Computed values

| Crystal | Space group | System | lab value | Method | Volume [Å³ per atom] |
|---|---|---|---|---|---|
| NbAsP | C2/m | - | - | SevenNet-0 (machine-learned potential) | 17.4 |
| CdBiS2Br | C2/m | - | volume = 24.94 Å³/atom (293 K, diffraction) | MACE-MPA-0 (machine-learned potential) | 26.3 |
| thorium nitride chloride (ThNCl) | P4/nmm | - | - | r2SCAN meta-GGA | 19.5 |
| MgBePb2As4 | I-4 | - | - | HSE06 hybrid DFT | 26.0 |
| LiTl2AlF6 | Fm-3m | - | - | WC | 13.4 |
| AgAlGe | F-43m | - | - | DFT-LDA | 18.5 |
| titanium(III) nitride (TiN) | - | - | volume = 9.51 Å³/atom (diffraction) | MEAM (force field) | 9.5 |
| HfTi4S10 | C2/m | -0.8% equibiaxial strain in (001) | - | r²SCAN+rVV10 | 19.8 |
| Ga3P2Sb | Cm | - | - | CHGNet 0.3.0 (machine-learned potential) | 23.1 |
| γ-trisilicon tetranitride | Fd-3m | +1.5% uniaxial strain parallel to [111] | unstrained Si3N4 (P63/m): volume = 10.39 Å³/atom (150 K, diffraction) | LAK | 8.4 |
| RbLiNa2SeS | Imm2 | - | - | HSE06 hybrid DFT | 26.8 |
| MgCd2S2Se | Imm2 | at p = 2 GPa | - | r2SCAN meta-GGA | 24.8 |